Computed values

## Mo6CoIr (Pm-3), -0.75% biaxial strain in the (111) plane
GGA-PBE results
lattice parameter a: 4.933 angstrom
crystal density: 11.44 g/cm³
mean nearest-neighbour (NN) spacing: 2.509 angstrom
shortest center-to-vertex distance in the Ir coordination polyhedron: 2.758 angstrom
d_max from Ir to its first coordination shell: 2.775 angstrom
lattice strain Δd/d0 of the (111) planes: 0.842 %

## In2GaAlP4 (P-4m2), -0.5% biaxial strain in the (001) plane
GGA-PBEsol results
cell volume per atom: 23 Å^3/atom

## ordered Al0.5Ga0.5N (P3m1)
PBE0@PBE results
theoretical minimum direct band gap: 4.640 eV

## WSSe (R3m), +1.5% (0001) biaxial strain
GFN1-xTB (tight binding) results
theoretical band-gap energy: 1.4 eV
experiment: WSSe (R3m): optical gap 1.77 eV (film, 1 layer, 295 K, micro-photoluminescence peak)

## C54 TiSi2 (Fddd), ε_[001] = -1%, uniaxial
LDA results
electronic density of states near the Fermi level (within about 0.2 eV): 0.355 states/eV per atom

## LaGaO3 (Pm-3m), at 6 GPa
GW (G0W0@PBE) results
theoretical band-gap energy: 4.6 eV
experiment: LaGaO3 (orthorhombic perovskite, Pnma) at ambient pressure: band gap 4.4 eV

## Cd5S3Se2 (R3m), +2% biaxial strain in the (0001) plane, other dimensions held
PBE0 results
theoretical band-gap energy: 2.2 eV

## In4Ga3PAs6 (R3m), ε_[0001] = -1.5%, uniaxial
GGA-PBE results
average transverse strain: 0.335 %